| formula | symmetry | system | method | remark | result | measured |
|---|---|---|---|---|---|---|
| yavapaiite-type BaGe(PO4)2 | C2/m | - | HSE06 | - | formation energy -2.46 eV per atom | - |
| AgB6S3 | R-3, no. 148 | - | PBE | - | volume 11.9 Å³ per atom | - |
| Cs2AgF6 | Cmc21 | - | r²SCAN+rVV10 | the magnetic order is undecided | largest atomic moment 0.37 μB; magnetisation 0.00 T; lead of parallel spins over the best other order 0.0 meV per magnetic atom | - |
| delafossite CuRhO2 | R-3m | - | r²SCAN | - | formation energy -0.80 eV per atom | - |
| lithium metaborate (LiBO2) | Cmc2_1, no. 36 | - | PBEsol | - | net magnetic moment 0.00 μB per atom | - |
| CoLi4O5 | P6_3/mmc, no. 194 | - | a learned potential, on a structure that the potential relaxed and DFT didn't | - | volume by a learned potential, on a structure that it relaxed and DFT didn't 7.66 Å³ per atom; formation energy by a learned potential, on a structure that it relaxed and DFT didn't -1.661 eV per atom; energy above rivals by a learned potential, on a structure that it relaxed and DFT didn't 43 meV per atom | - |
| Sr2CuO2F2 | I4/mmm | - | r²SCAN | - | volume 14.3 Å³ per atom | - |
| lithium gallium hydride (LiGaH4) | I4_1/amd, no. 141 | - | PBEsol | - | calculated band gap 3.37 eV | - |
| Eu2IF3 | P4/nmm, no. 129 | - | r²SCAN+rVV10 | the magnetic order is undecided | largest atomic moment 6.77 μB; magnetisation 1.30 T; lead of parallel spins over the best other order 0.0 meV per magnetic atom | - |
| Cs2PtICl3 | Amm2 | - | HSE06 | - | formation energy -1.44 eV per atom | - |
| Mo2Y5O12 | C2/m, no. 12 | - | PBE | - | volume 13.4 Å³ per atom | volume = 13.10 Å³/atom (diffraction) |
| SiHCl3 | Pnma, no. 62 | start: r²SCAN | G0W0@r²SCAN | - | least direct gap by G0W0 from r2SCAN 9.83 eV; excess of the least direct gap over the band gap by G0W0 from r2SCAN 0.03 eV | - |
| Pb2SeCl2 | P-3m1, no. 164 | - | HSE06, on r²SCAN+rVV10's cells | - | change in the HSE06 band gap for 1% of stretch in the plane -45 meV | - |
| V2MnO7 | P6_3/m, no. 176 | - | r²SCAN+U | - | formation energy -2.15 eV per atom | - |
| MnTcAs | P-62m, no. 189 | transition: Curie | r²SCAN linear response | - | Curie-Weiss temperature by linear response 799 K; magnon bandwidth by linear response 154 meV | - |
| lanthanum oxyhydroxide (LaO(OH)) | P2_1, no. 4 | - | r²SCAN+D4 | - | density 5.43 g/cm³; energy above competing phases -28 meV/atom | LaO(OH) (monoclinic, P21/m): density = 5360 kg/m³ |